Computed values

AgCuGa2Se2Te2 in C2 by DFT-HSE06 -> calculated least direct gap 1.19 eV
KIF6 in Cmcm by DFT-PBE -> calculated least direct gap 4.31 eV
K2MnF5 in P-1 by r2SCAN+U+rVV10 -> calculated least direct gap 2.16 eV
Cs2F6InTl in Fm-3m by DFT-HSE06 -> calculated least direct gap 5.74 eV
BaI4O12Pd in P1 by DFT-HSE06 -> calculated least direct gap 3.92 eV [experiment: band gap = 1.97 eV (UV-vis diffuse reflectance)]
Cu2GeSe4Zn in I-4 by DFT-HSE06 -> calculated least direct gap 1.05 eV [experiment: band gap = 1.38 eV (powder, diffuse reflectance)]
GaRuO4 in I41md by DFT-r2SCAN -> calculated least direct gap 0.15 eV
BiNa3O4 in C2/c by DFT-PBE -> calculated least direct gap 0.92 eV [experiment: BiNa3O4 (monoclinic, P2/c): band gap = 2.61 eV (powder)]